Calculated properties

When the (11-20) surface of InGa2Al2Sb5 (R3m) (6.7 Å film) is calculated with LDA (remark: doubtful: it includes the strain energy of another functional's geometry), the γ_surf is 0.64 J m⁻². When HfZrGeTiO8 (I-4) is calculated with PBE, the formation enthalpy is -2.91 eV atom⁻¹. When a P atom occupying a C lattice site (P_C) in Zr2CS MAX phase (1/8 substitution) is calculated with r²SCAN, the lattice parameter a is 3.468 Å, the lattice constant c is 12.22 Å, the average distance from the impurity site to the 6 nearest atoms is 2.493 Å and the relative change in mean atomic volume is 2.524 %. We ran PBE+D3(BJ) on PtSTe (P63mc, no. 186) and found that its DOS within ~0.2 eV of E_F is 0.519 states/eV per atom. We ran PBE on Al3AsP2O12 (C2, no. 5) and found that its V/N is 14.0 Å^3/atom. As measured, undoped Ga2O3 (α, corundum, R-3c) has a band gap of 5.1 eV. We ran PBEsol on a Gd atom occupying a Ga lattice site (Gd_Ga) in alpha-Ga2O3 (R-3c, no. 167) (1/16 substitution) and found that its theoretical largest spacing between adjacent energy levels near the Fermi level is 2.390 eV and its theoretical E_LUMO − E_HOMO is 2.390 eV. When AlGaIn3Sb5 (Cm, no. 8) is calculated with PBE (remark: doubtful: the k-points may have missed a band edge, or a crossing of bands), the theoretical E_LUMO − E_HOMO is 0.017 eV. We ran PBEsol on Al4Ga2InScO12 (P1, no. 1) and found that its density is 4.601 g/cm3, its average nearest-neighbour interatomic distance is 1.823 Å, its lattice parameter a is 6.139 Å, its cell parameter along the b axis is 6.385 Å, its lattice constant c is 6.585 Å and its average distance between In and its 6 nearest neighbours is 2.149 Å. When a Ta atom occupying a Zr lattice site (Ta_Zr) in Pt6ZrCa (P4/mmm, no. 123) (1/4 substitution) is calculated with PBE (remark: doubtful), the DOS within ~0.4 eV of E_F is 0.592 states/eV per atom. We ran r2SCAN+SOC on a neutral Ta vacancy (3-fold site) in Ta2NbCN2 (P1) (36-atom cell, from the pure elements) (remark: doubtful: it includes the strain energy of another functional's geometry) and found that its energy of formation is 5.44 eV. We ran r²SCAN on SnTiHf4SiGeO16 (Pmmm, no. 47) and found that its hole effective mass (harmonic mean over directions) is 1.867 mₑ. Experimentally, SnO (P4/nmm) has an electron affinity of 3.8 eV (printed film about 4 nm thick, UPS). When a sheet of tetragonal SnO (4L) is calculated with PBE+D3(BJ), the electron affinity is 3.92 eV. When monoclinic CoGe is calculated with PBE, the shortest interatomic contact is 2.375 Å. We ran CHGNet 0.3.0+D3(BJ) (machine-learned potential) on the ScInO3(001) surface (C2/m, no. 12) (thickness t = 13.1 Å) and found that its γ_surf is 0.79 J m⁻². When InYTeSe (R3m, no. 160) is calculated with HSE06, the theoretical E_g is 0.51 eV. We ran PBEsol on a N atom occupying an O lattice site (N_O) in layered TiLiO2 (1/14 substitution) and found that its DOS within ~0.4 eV of E_F is 0.392 states/eV per atom. When the Cu3Au-type Pt3Ti(111) surface (thickness t = 6.8 Å) is calculated with MEAM (force field), the γ_surf is 2.23 J m⁻². We ran r²SCAN on WMoAgAl5 (P4/mmm) (remark: doubtful: the average over energy may be far from the value at the Fermi level itself, and can even change the other way) and found that its DOS within ~0.4 eV of E_F is 0.173 states/eV per atom. We ran HSE03 on a neutral O-site vacancy (V_O) (site 5 of 8) in Ti3HfO8 (Pm, no. 6) (24-atom supercell) and found that its theoretical largest spacing between adjacent energy levels near the Fermi level is 2.756 eV and its theoretical E_LUMO − E_HOMO is 1.389 eV. When a Cu atom occupying a Ni lattice site (Cu_Ni) (next to 4 Co, 4 Mn and 4 Ni) in Ni3Co3Mn2 (P-4m2, no. 115) (16.7% Cu-doped) is calculated with PBE, the DOS within ~0.4 eV of E_F is 1.289 states/eV per atom, the spin polarisation of the electronic states near the Fermi level is -1.02 %, the net spin magnetisation per cell is 21.37 μB and the largest on-site spin moment is 3.074 μB. When InMn3C (Pm-3m, no. 221) is calculated with r²SCAN, the magnetic moment is 1.98 μ_B/atom. We ran PBEsol on the BiZn(001) surface (Pbca, no. 61) (thickness t = 4.1 Å) and found that its average nearest-neighbour interatomic distance is 2.595 Å, its extent of the slab's atomic coordinates along the surface normal is 2.351 Å and its shortest interatomic contact is 2.537 Å. We ran HSE06@PBE on a (11-20) film of AlN (roughly 11 angstroms thick) and found that its theoretical E_g is 4.20 eV. When the (010) surface of W3GeSi5 (Fmm2) (20.5 Å film) is calculated with PBEsol, the DOS within ~0.2 eV of E_F is 0.365 states/eV per atom. When SnHf3S8 (P-3m1, no. 164) is calculated with HSE06, the theoretical E_g is 0.63 eV. In experiments on AlAg (R-3m), the volume is 17.18 Å³/atom (diffraction). When AlAg (P-6m2, no. 187) is calculated with PET-OMAD-S (machine-learned potential), the V/N is 16.1 Å^3/atom. We ran PBE+rVV10L on WMoN2 (Pnnm) (remark: doubtful: it includes the strain energy of another functional's geometry) and found that its formation enthalpy is -0.41 eV atom⁻¹. We ran PBE on the (010) surface of ZrTi2N3 (Immm) (6.6 Å film) and found that its average nearest-neighbour interatomic distance is 2.108 Å, its extent of the slab's atomic coordinates along the surface normal is 4.537 Å and its shortest interatomic contact is 2.026 Å. When the VTiHfN3(11-20) surface (P3m1, no. 156) (thickness t = 4.6 Å) is calculated with r2SCAN+rVV10 (remark: doubtful), the DOS within ~0.2 eV of E_F is 0.683 states/eV per atom. We ran r²SCAN on a sheet of VZrSe2Te2 (Pm, no. 6) (2L) and found that its magnetic moment is 0.25 μ_B/atom. We ran MACE-MPA-0 (machine-learned potential) on HfSiZrTiO8 (Pmm2, no. 25) (remark: doubtful: the cell and its end members may not have kept one structure) and found that its E_mix (ref. Hf2ZrTiO8 and Si2ZrTiO8, both Pmm2) is 49.40 meV atom⁻¹. Experimentally, bulk SiO2 (P42/mnm) has an optical gap of 8.75 eV (single crystal, 290 K, optical absorption threshold). When the rutile-type SiO2(110) surface (thickness t = 5.9 Å) is calculated with HSE06@PBE, the theoretical E_g is 6.17 eV.